Computed values

SnSi2O6 (C2, #5)
functional: PBEsol+D3
computed bandgap energy: 3.04 eV

Mo3Al (Immm, #71)
functional: r2SCAN
density of states N(E) averaged over approximately EF ± 0.2 eV: 0.711 states/eV per atom
average Fermi velocity: 3.969 10⁵ m/s

Ni2NF (P-4m2)
functional: PBE
remark: doubtful: it includes the strain energy of another functional's geometry
enthalpy of formation: -0.38 eV atom⁻¹

Si (C2/m, #12)
functional: GFN1-xTB (tight binding)
cell volume per atom: 22.9 Å^3/atom
experimental value: Si (Fd-3m): volume 20.02 Å³/atom (298 K, diffraction)